Calculated properties

Y2AlN3 (Immm), (010) biaxial strain, ε = +1.6% by HISS -> calculated band gap 2.16 eV
AlBP2 (Pmn21), +2.4% uniaxial strain along [001], other dimensions held by TASK -> calculated band gap 1.32 eV
Ga2Al3N5 (Imm2), at 5 GPa by HSE06 -> calculated band gap 4.50 eV; vs experiment: Ga2Al3N5 (alloy, P63mc): band gap 5.0 eV (film, 10 K, band-edge photoluminescence peak)
Mg2Cd3Se5 (I-4m2), (001) biaxial strain, ε = -0.5% by HSE06 -> calculated band gap 2.23 eV
NiRu3Cu8 (P-3m1) by HSE06 -> calculated band gap 0.00 eV
layered LiMoO2 (R-3m) by HSE06 -> calculated band gap 0.00 eV
MgMn2O3 (Immm) by PBEsol+DMFT (remark: not the ground state) -> calculated band gap 3.35 eV
SnSi6C (P-42m), (001) biaxial strain, ε = -2.4% by GFN1-xTB (tight binding) -> calculated band gap 0.00 eV
chalcopyrite MgSnP2 by AK13 -> calculated band gap 2.42 eV
ScInAl2N4 (P2/m) by HSE06 -> calculated band gap 3.08 eV
PdPtH6 (R-3) by HSE06 -> calculated band gap 0.00 eV
SiS2 (P3_221) by PBEsol -> calculated band gap 2.25 eV